Simulation summary

Calculations on I2Na4O(100) surface (space group #139) (9.3 Å film) with HISS yield a computed energy gap of 3.92 eV. With r²SCAN, we obtain for CeOsSi3(100) surface (space group #107) (10.4 Å film) a computed energy gap of 0.00 eV. With HSE, we obtain for InN2Zr (space group #129) a computed energy gap of 0.00 eV. Calculations on Cd2SeTe2Zn (space group #8) with HSE03 yield a computed energy gap of 1.37 eV. Calculations on the (010) surface of CsSnFBr2 (space group P21/m) (6.6 Å film) with GGA-PBEsol (remark: doubtful: the cells may differ in a second way, such as a distortion that only some of them made, so their differences needn't come from the stated change) yield a computed energy gap of 3.20 eV. Calculations on the (10-10) surface of β-Cr2N (space group P-31m) (12.3 Å film) with HSE yield a computed energy gap of 0.00 eV. In experiments on bulk Cr2N (P-31m), the band gap is 0 eV (metallic, no gap). Calculations on the (100) surface of Li2BaGeO4 (space group I-42m) (8.1 Å film) with HISS+SOC yield a computed energy gap of 5.16 eV. Calculations on HfNiPtZn(100) surface (space group #119) (4.0 Å film) with HSE yield a computed energy gap of 0.00 eV. With GGA-PBEsol, we obtain for a (110) film of Ta3Pt4 (about 7 Å thick, with Ti for the outermost Ta) a computed energy gap of 0.00 eV. Calculations on Pb4SSe2Te (space group #123) with optPBE-vdW yield a computed energy gap of 0.21 eV. Calculations on Al4Cu7Ga(001) surface (space group #2) (6.3 Å film) with HSE yield a computed energy gap of 0.00 eV. With r2SCAN+rVV10, we obtain for a two-dimensional (2D) nanosheet of PtTe2 (space group #186) (1 layer) a computed energy gap of 0.79 eV. Experimentally, PtTe2 (layered 1T, P-3m1) has a band gap of 0.5 eV (monolayer, scanning tunneling spectroscopy). Calculations on the (11-20) surface of VMoC (space group P3m1) (4.4 Å film) with HSE yield a computed energy gap of 0.00 eV. In experiments on bulk VMoC (hexagonal), the band gap is 0 eV (a metal, no gap). With HSEsol, we obtain for a slab model of the (010) surface of Ca2MnO4 (about 14 Å thick (on the ordered crystal's own axes)) a computed energy gap of 2.83 eV. With EV93, we obtain for vacancy-ordered double perovskite Cs2TeCl6 (space group Fm-3m) a computed energy gap of 2.95 eV. Measurements on it find an optical gap of 3.15 eV (powder, 300 K, UV-vis absorption). With optB86b-vdW, we obtain for MoNb2Zn(110) surface (space group #123) (11.5 Å film) a computed energy gap of 0.00 eV.